DFT results

[PBEsol+D3] AuLiH2 (R-3m), -3% strain along the [11-20] axis, no transverse cell relaxation (remark: without LO-TO splitting): highest optical phonon frequency at Γ = 2034 cm-1
[vdW-DF-cx] TlMgCsF4 (I4mm) (remark: without LO-TO splitting): highest optical phonon frequency at Γ = 438 cm-1
[MACE-MPA-0 (machine-learned potential)] Y2MnCo2 (Immm) (remark: without LO-TO splitting): highest optical phonon frequency at Γ = 175 cm-1
[PET-OMAD-S (machine-learned potential)] YAu5 (P4/mmm) (remark: without LO-TO splitting): highest optical phonon frequency at Γ = 178 cm-1
[r2SCAN] GaOsMoLi (F-43m), constrained to the LiMoOsAl lattice (remark: without LO-TO splitting): highest optical phonon frequency at Γ = 442 cm-1
[PET-OMat-S (machine-learned potential)] EuGe2-type BaSi2 (remark: without LO-TO splitting): highest optical phonon frequency at Γ = 388 cm-1 [observed: BaSi2 (orthorhombic, Pnma): highest zone-centre phonon = 486 cm⁻¹ (film, Raman microscopy)]
[PBEsol] AuCu2PS4 (I-42m) (remark: without LO-TO splitting): highest optical phonon frequency at Γ = 457 cm-1
[SevenNet-0 (machine-learned potential)] AlGa4P2Sb3 (R3m) (remark: without LO-TO splitting): highest optical phonon frequency at Γ = 334 cm-1